First-principles data

Ba2SrPbPt2O6 [Cm] by DSH → computed band gap 2.73 eV
Ag$_2$TiSeTe$_2$ [Cmc2$_1$, No. 36] by r2SCAN → density 5.636 g/cm³, mean distance to the nearest neighbour 2.580 Å, lattice constant a 13.07 Å, lattice constant b 7.387 Å, lattice constant c 7.296 Å, mean distance from the Ti site to its 4 nearest neighbours 2.527 Å
Pt3Cd2Cu [P-3m1] by PET-OMAD-S (machine-learned potential) → energy of formation -0.15 eV/atom
P2Se [C2/m] by LDA (remark: doubtful: it relaxed to a cell whose proportions differ from the given one's by over 8%) → density of states within about 0.4 eV of the Fermi level 0.187 states/eV per atom
PtNO2F6 [Cmmm] by r2SCAN+D3(BJ) → density of states within about 0.2 eV of the Fermi level 0.540 states/eV per atom, spin polarisation near the Fermi level -93.69 %, largest spin moment on one atom 0.424 μB
ordered Cd$_{0.5}$Mg$_{0.5}$S$_{0.5}$Se$_{0.5}$ [Pmn2$_1$, No. 31] by PBEsol → highest zone-centre vibration of the computed cell 338.7 cm⁻¹
arsenic triselenide [C2/m, No. 12], -1.5% uniaxial strain along [010] by HSE06+D3(BJ) → computed band gap 0.93 eV; vs experimental value: unstrained As2Se3 (amorphous): optical gap 1.76 eV (Tauc plot)
ordered Sc$_{0.25}$Ga$_{0.25}$Al$_{0.5}$N [Cmmm, No. 65], +2.4% uniaxial strain along [100] by r2SCAN → lattice constant a 6.100 Å, lattice constant b 8.314 Å, lattice constant c 3.012 Å, density 4.883 g/cm³, mean distance to the nearest neighbour 2.065 Å, shortest distance from Ga to its first shell of neighbours 2.023 Å
ordered Ge$_{0.625}$Si$_{0.375}$ [Cm, No. 8], +1% biaxial strain in the (010) plane by GFN1-xTB (tight binding) → volume 23.7 Å³/atom
FePb [P6/mmm, No. 191] by HSE06 → computed band gap 0.00 eV
In3Al2AsSb4 [R3m], at 1.5 GPa by HSE06 → computed smallest direct gap 0.420 eV
wurtzite boron nitride by rVV10 → computed smallest direct gap 8.238 eV; vs experimental value: BN (hexagonal (layered), P63/mmc): smallest direct gap 6.42 eV (film, 300 K, photocurrent excitation spectroscopy)
Ti$_2$TaMo$_3$ [Cmmm, No. 65], +2% uniaxial strain along [100], other dimensions held by EAM (force field) → lowest optical phonon at the zone centre (negative if imaginary) 88.88 cm⁻¹
Hf2Sn [I4/mcm] by r2SCAN → density of states within about 0.2 eV of the Fermi level 0.369 states/eV per atom, Drude plasma energy (mean over directions) 3.611 eV, Drude plasma energy (in the basal plane) 2.723 eV, Drude plasma energy (along c) 4.928 eV, resistivity times mean free path, ρλ (mean over directions) 21.54 10⁻¹⁶ Ω m², resistivity times mean free path, ρλ (in the basal plane) 35.14 10⁻¹⁶ Ω m²
TaAsO$_5$ [P4/nmm, No. 129], -3.6% uniaxial strain along [110], other dimensions held by DSH → computed smallest direct gap 7.588 eV
CdBe$_3$Se$_3$Te [R3m, No. 160] by SevenNet-l3i5 (machine-learned potential) → elastic constant C44 20.72 GPa, Poisson's ratio (Hill average) 0.307, longitudinal speed of sound in a polycrystal 4.323 km/s, transverse speed of sound in a polycrystal 2.282 km/s, elastic Debye temperature 271.2 K
AgBrCl [P21/m], -1% uniaxial strain along [010] by r2SCAN+D3(BJ) → computed band gap 0.00 eV
WPtNi$_2$ [I$\bar{4}$m2, No. 119] by r2SCAN → volume 12.9 Å³/atom
Al2Ga2As3Sb [Amm2] by r2SCAN+SOC → mean electron mass 0.16 m_e
alpha-tantalum hemicarbide by r2SCAN → volume 13.8 Å³/atom; vs experimental value: volume 13.77 Å³/atom (293 K, diffraction)
Sr3Ti2ZrO9 [P-3m1] by PBEsol → elastic Debye temperature 635.5 K
ordered Zr$_{0.5}$Ti$_{1.5}$Ge [I4mm, No. 107] by PET-OMAD-S (machine-learned potential) → shear modulus (Hill average) 55.20 GPa, Young's modulus (Hill average) 143.8 GPa, elastic constant C11 153.7 GPa, elastic constant C12 117.7 GPa, elastic constant C13 76.72 GPa, elastic constant C33 248.4 GPa
NiGaP [F$\bar{4}$3m, No. 216] by PBEsol+DMFT → largest lasting moment of a d shell in the paramagnet 0.025 μB, largest instantaneous moment of a d shell 0.980 μB, mass enhancement of the quasiparticles 1.112
B2NP [Pmn21], -2.25% uniaxial strain along [010], other dimensions held by GLLB-SC → computed band gap 1.03 eV